[MACE-MPA-0+D3(BJ) (machine-learned potential)] rhombohedral MgO3Si in R32, #155, +1.2% [1-100] uniaxial strain: average volume per atom = 9 Å3/atom [measured: unstrained MgO3Si (Pbca): volume 10.40 Å³/atom (diffraction)]
[PBEsol] hexagonal LaLuRu6Si4 in P6/mmm, #191, pressurized to 3 GPa: lattice parameter a = 5.486 angstrom, c-axis lattice parameter = 7.246 angstrom, ρ = 9.080 g/cm³, average nearest-neighbour interatomic distance = 2.525 angstrom
[LDA] rhombohedral CrGeTe3 in R-3, #148, lattice fixed to that of CrSiTe3: total magnetic moment per atom = 0.6 μB per atom [measured: CrGeTe3 (R-3): net moment 0.6 μB/atom (roughly, at 2 K, by SQUID magnetometry, on a single crystal)]
[vdW-DF-cx] tetragonal InSnTe2 in P4/mmm, #123 (remark: without LO-TO splitting): top zone-centre optical mode = 108 cm⁻¹
[r²SCAN+rVV10] Ba2MnFeO6 in P4/mmm: electronic density of states near the Fermi level (within about 0.2 eV) = 0.187 states/eV per atom, near-EF spin polarization = 35.15 %, highest spin magnetic moment among all atomic sites = 3.380 Bohr magnetons
[HSE06@PBE] monoclinic AlB2GaN4 in Cm, #8, (100)-plane biaxial strain: -3%, cell clamped out of plane: calculated lowest direct band-gap energy E_dir = 5.573 eV
[PBE] rhombohedral O3Sc2 in R-3c, #167, +2% [0001] uniaxial strain: calculated bandgap = 4.2 eV [measured: unstrained O3Sc2 (bixbyite, Ia-3): band gap 6.3 eV]
[PBEsol] orthorhombic CdO4WZn in Pmc21, #26 (remark: doubtful): electronic density of states near the Fermi level (within about 0.4 eV) = 0.398 states/eV per atom
[r2SCAN] anatase-type O2Zr, pressurized to 3 GPa: calculated lowest direct band-gap energy E_dir = 4.691 eV [measured: O2Zr (monoclinic, P21/c) at ambient pressure: smallest direct gap 5.3 eV (electron energy loss spectroscopy)]
[rSCAN] cubic HgI in Fm-3m, #225 (remark: doubtful: it includes the strain energy of another functional's geometry): relative energy vs. the I4/mmm polymorph = 211.2 meV atom⁻¹
[LDA] CdZnGeO4 in Imma: calculated lowest direct band-gap energy E_dir = 0.656 eV
[vdW-DF-cx] gray tin (Sn): Hill-averaged Poisson ratio = 0.283, Vickers hardness predicted by an empirical model = 3.152 GPa, longitudinal wave velocity of the polycrystalline aggregate = 3.512 km/s, transverse wave speed cT in a polycrystalline solid = 1.933 km/s, θD^el = 195.6 K [measured: Debye temperature 210 K (gray); Sn (I41/amd): Knoop hardness 7.2 kgf/mm² (polycrystal, 25 g load), transverse speed of sound 1670 m/s (298 K, rolled); Sn (beta (white tin), I41/amd): Poisson's ratio 0.33; Sn (phase not stated): longitudinal speed of sound 3.32 km/s (plate (bulk) velocity)]